Simulation summary

compound & space group & case & theory & remark & result & experiment \\
\hline
As4Se4 & P21/c & - & HSE06 & - & calculated energy band gap 2.1 eV & As4Se4 (amorphous): optical gap = 2.0 eV (approximate) \\
triclinic Tl$_{3}$SiTe$_{3}$ & No. 2 & neutral Tl vacancy ($\mathrm{V_{Tl}}$), Tl-rich & r²SCAN+rVV10 & - & defect formation enthalpy ΔH$_{f}$ 1.1 eV & - \\
monoclinic ZnCd$_{2}$Te$_{2}$Se & No. 9 & - & r²SCAN+rVV10 & - & crystallographic density D$_{x}$ 5.75 g cm⁻³; energy relative to the most stable decomposition products 37 meV atom⁻¹; atomisation energy per atom 2.59 eV per atom & - \\
rock-salt ScS & - & - & r2SCAN & - & enthalpy of formation -2.1 eV per atom & formation enthalpy = -413 kJ/mol (powder, 298 K, mass-loss Knudsen effusion) \\
orthorhombic Lu$_{2}$CaO$_{4}$ & No. 62 & Na interstitial ($\mathrm{Na_{i}}$) & r2SCAN & - & lattice volume expansion due to a single sodium interstitial 17.3 Å^3; ΔM$_{tot}$ of the cell on adding one Na atom 0.00 μB & - \\
tetragonal AgPrAs$_{2}$ & No. 129 & (102) surface plane & r2SCAN & on (102), nearest to As and Pr & ΔE‡_diss from H$_{2}$(g) (r²SCAN) 0.53 eV; dissociation barrier of adsorbed H$_{2}$ (r2SCAN) 0.68 eV; r2SCAN transition-state energy for H$_{2}$ dissociation 0.53 eV & - \\
orthorhombic InAgSeS & No. 24 & (102) surface plane & r²SCAN+rVV10 & - & specific surface energy 0.5 J/m2 & - \\
orthorhombic AlIn$_{2}$P$_{3}$ & No. 44 & - & HSE06 & - & calculated energy band gap 2.2 eV & - \\
tetragonal CoFe$_{4}$V & No. 123 & - & r2SCAN & - & crystallographic density D$_{x}$ 7.80 g cm⁻³; energy relative to the most stable decomposition products 20 meV atom⁻¹; atomisation energy per atom 4.80 eV per atom; DOS at the Fermi level 0.50 per eV per atom & - \\
triclinic W$_{7}$FeY$_{16}$O$_{48}$ & No. 1 & - & r²SCAN0 & - & calculated energy band gap 3.9 eV & - \\
triclinic MoTa$_{3}$Lu$_{12}$O$_{28}$ & No. 1 & - & r2SCAN & - & crystallographic density D$_{x}$ 9.47 g cm⁻³; energy relative to the most stable decomposition products 22 meV atom⁻¹; atomisation energy per atom 7.23 eV per atom & - \\
rhombohedral NbBi$_{15}$Ba$_{24}$O$_{64}$ & No. 160 & - & r2SCAN & - & enthalpy of formation -2.0 eV per atom & - \\